Calculated properties

1. Dy3Fe12Pd8Si6 (space group Fm-3m): GGA-PBE formation energy -0.35 eV per atom
2. orthorhombic ZnGeN2 (space group Pna21): rSCAN directional harmonic mean hole mass ⟨1/mh*⟩⁻¹ 0.480 m₀
3. GeSi2O6 (space group C2), (001) biaxial strain, ε = +2.4%: GGA-PBEsol strain energy 3.269 meV/atom, ⟨σ∥⟩ (tension positive) 1.642 GPa
4. LuAlO3 (space group R3m), (0001) biaxial strain, ε = -1%: PET-OMat-S (machine-learned potential) strain energy 1.839 meV/atom, ⟨σ∥⟩ (tension positive) -2.602 GPa
5. TaNb2C3 (space group Amm2): SevenNet-l3i5 (machine-learned potential) bulk modulus 302 GPa
6. FeNbS4 (space group P-6m2), spins alternating (10-10) planes: PBE+D3(BJ) density of states within about 0.4 eV of the Fermi energy 0.657 states/eV per atom, maximum site-projected spin moment 1.434 μB, relative energy vs. the run started from ferromagnetic order 47.60 meV per Fe atom
7. Au3CuSn4 (space group C2/m), (001) biaxial strain, ε = +2%: PBEsol+D3(BJ) density of states within about 0.2 eV of the Fermi energy 0.345 states/eV per atom
8. In2PAs (space group P-4m2): PET-OMAD-S+D3(BJ) (machine-learned potential) bulk modulus 64 GPa
9. TaWAl (space group P-6m2): PET-OMat-S (machine-learned potential) formation energy 0.19 eV per atom
10. Al3B5N8 (space group Cm): GGA-PBEsol theoretical lowest direct bandgap 2.733 eV
11. Mn2Co4SiSb (space group R-3m): PET-OMat-S (machine-learned potential) bulk modulus 178 GPa
12. LiFe6SnGe3 (space group R3m): GGA-PBEsol formation energy -0.13 eV per atom
13. KCaCO3F (space group P-6m2): B3LYP theoretical bandgap energy 6.33 eV
14. CoPtNi6 (space group P4/mmm): MACE-MPA-0 (machine-learned potential) min. optical phonon freq. at Γ (imag. as negative) 113.6 cm^-1
15. CsKHCl (space group P4mm): GGA-PBEsol directional harmonic mean hole mass ⟨1/mh*⟩⁻¹ 1.069 m₀, polycrystalline shear modulus in the Voigt-Reuss-Hill approximation 6.15 GPa, VRH-averaged elastic modulus E 15.95 GPa, elastic tensor component C11 24.39 GPa, elastic tensor component C12 11.50 GPa
16. rock-salt KCl: GW (G0W0@PBE) theoretical bandgap energy 8.11 eV; vs experimental value: band gap = 8.4 eV (rocksalt)
17. MoNbN2 (space group P321): GGA-PBE density of states within about 0.4 eV of the Fermi energy 0.562 states/eV per atom
18. wurtzite MgTe, (10-10) biaxial strain, ε = +3%: GGA-PBEsol volume per atom 34.3 Å3/atom; vs experimental value: unstrained MgTe (P63mc): volume = 32.42 Å³/atom (diffraction)
19. tetragonal CuI, -1% [110] uniaxial strain: optB88-vdW volume per atom 26.9 Å3/atom; vs experimental value: unstrained CuI (F-43m): volume = 29.08 Å³/atom (diffraction)
20. ZrTaHf2N4 (space group R-3m): PET-OMAD-S (machine-learned potential) volume per atom 11.2 Å3/atom
21. γ-HMnO2 (space group P21/c): r2SCAN meta-GGA volume per atom 8.4 Å3/atom; vs experimental value: volume = 8.45 Å³/atom (diffraction)
22. Pd6AlBBi (space group P-6), -3.6% [0001] uniaxial strain: PET-OMat-S (machine-learned potential) volume per atom 15.3 Å3/atom
23. Fe4Co2PtNi (space group C2/m): LAK net magnetic moment μ 2.03 μ_B/atom
24. Sn2MnO4 (space group Fmmm): GGA-PBE (remark: doubtful: it includes the strain energy of another functional's geometry) formation energy -1.19 eV per atom